Computed values

Ag [Fm-3m], (111) surface, 4.7 Å film; GGA-PBEsol (remark: doubtful); D(E) averaged from about 0.2 eV below to about 0.2 eV above E$_{F}$ 0.296 states/eV per atom
ordered Zn$_{0.5}$Cd$_{0.5}$As$_{2}$ [F222]; GGA-PBEsol; mass density 5.844 g/cc; mean nearest-neighbor separation 2.496 Å; average distance from Cd to its 4 nearest neighbors 2.698 Å; average distance from Zn to its 4 nearest neighbors 2.513 Å
YLuV2O8 [I-4m2]; GGA-PBE; E$_{form}$ -3.1 eV/atom
Sn2S3Se [P21/m]; r2SCAN+D3(BJ); average interlayer spacing 6.055 Å
delta′-niobium(III) nitride, neutral nitrogen self-interstitial, 36-atom supercell, N-rich conditions; r2SCAN+D3(BJ)-ATM; E$_{f}$ 4.4 eV
LaAlO3 [I4/mcm], Sn substituting for Al, 1 in 8; MACE-MPA-0 (machine-learned potential); substitution energy E$_{sub}$ 5.3 eV
ordered Al$_{0.5}$Ga$_{0.5}$I$_{3}$O$_{9}$ [P3]; r2SCAN+D3(BJ)-ATM; E$_{form}$ -0.9 eV/atom
ordered Hf$_{0.6}$Zr$_{0.4}$N [R-3m], nitrogen-site oxygen (next to 6 Hf), 20% O substitution; GGA-PBE; unit-cell parameter a 3.231 Å; doped-site bond distance d$_{avg}$, averaged over the 6 nearest neighbours 2.324 Å; relative change in volume per atom 0.344 %
hcp Co [P63/mmc], (0001) surface, 10.1 Å film; GGA-PBE; work function 5.0 eV [lab value: work function 5.2 eV (single crystal, (0001) face, angle-resolved photoemission)]
In$_{6}$P$_{3}$SbAs$_{2}$ [P31m]; PBEsol+D3(BJ) (remark: doubtful: it includes the strain energy of another functional's geometry); ΔH$_{mix}$ relative to In$_{2}$PAs (P3m1) and In$_{2}$PSb (P3m1) -1.491 meV atom⁻¹
MoW$_{2}$S$_{4}$Se$_{2}$ [Cm]; PET-OMat-S+D3(BJ) (machine-learned potential); E$_{form}$ -0.9 eV/atom
Ag$_{2}$Li [P-3m1]; GGA-PBE; compression modulus 60 GPa
alpha-cristobalite silicon(IV) oxide [P4$_{1}$2$_{1}$2]; PBE+D3(BJ); polycrystalline shear modulus in the Voigt-Reuss-Hill approximation 40.87 GPa; aggregate Young's modulus Y (VRH) 73.97 GPa; elastic modulus C$_{11}$ 72.98 GPa; elastic modulus C$_{12}$ 1.39 GPa; elastic modulus C$_{13}$ -1.21 GPa; elastic modulus C$_{33}$ 47.22 GPa [lab value: shear modulus 39.1 GPa (low cristobalite), Young's modulus 65.2 GPa (Hill average of Brillouin-scattering elastic constants), C11 59.4 GPa (single crystal, Brillouin scattering), C12 3.8 GPa (Brillouin scattering), C13 -4.4 GPa (Brillouin scattering), C33 42.4 GPa (single crystal, Brillouin scattering)]
SrPd2P2 [I4/mmm], (100) surface, 4.2 Å film; PET-MAD-S 1.6 (machine-learned potential); E$_{surf}$ 0.8 J/m2
Tl2PdCl4 [P4/mmm], Zn substituting for Tl, 1 in 8; PET-OMAD-S (machine-learned potential); substitution energy E$_{sub}$ 0.7 eV
chalcopyrite cadmium tin diarsenide [I-42d], (110) facet, d$_{slab}$ = 4.3 Å; GGA-PBEsol; calculated E$_{g}$^dir 1.154 eV [lab value: bulk CdSnAs2 (chalcopyrite, I-42d): band gap 0.26 eV (298 K)]